[HSE06@PBE] Sn3SiO8 (space group C2/m): calculated bandgap energy = 3.14 eV
[DFT (PBEsol)] PdNi5Ge2Si (space group Amm2), pressure: 3 GPa: near-Fermi-level density of states (DOS, window half-width ≈ 0.2 eV) = 0.279 states/eV per atom
[DFT (PBEsol)] InGaScAlO6 (space group Cm), +1.5% uniaxial strain along [010]: longest O bond length in the first coordination shell = 2.120 Å, average Poisson strain = -0.347 %
[DFT (PBEsol)] LaScO3 (space group P63/mmc), +3% uniaxial strain along [0001] (remark: without LO-TO splitting): top zone-centre optical mode = 651 cm⁻¹
[DFT (PBEsol)] L21 SnMnNi2 (remark: doubtful: it includes the strain energy of another functional's geometry): formation energy = -0.15 eV atom⁻¹; vs experiment: formation enthalpy -119 kJ/mol, or -0.308 eV per atom (give or take 0.03, by high-temperature direct reaction calorimetry)
[r2SCAN+rVV10] VAsBr (space group P3m1), +2% strain applied along the [1-100] axis: near-Fermi-level density of states (DOS, window half-width ≈ 0.2 eV) = 0.529 states/eV per atom, average Fermi velocity = 1.527 10⁵ m/s, spin polarization P close to the Fermi level = 78.72 %, highest spin magnetic moment among all atomic sites = 1.113 μ_B
[DFT (PBE)] intermetallic Pd3Au (space group Pm-3m), constrained to the Ag3Au lattice: near-Fermi-level density of states (DOS, window half-width ≈ 0.2 eV) = 1.427 states/eV per atom
[PET-MAD-S 1.6 (machine-learned potential)] SnBa2GeF12 (space group C2/m): atomic volume = 14.5 Å^3/atom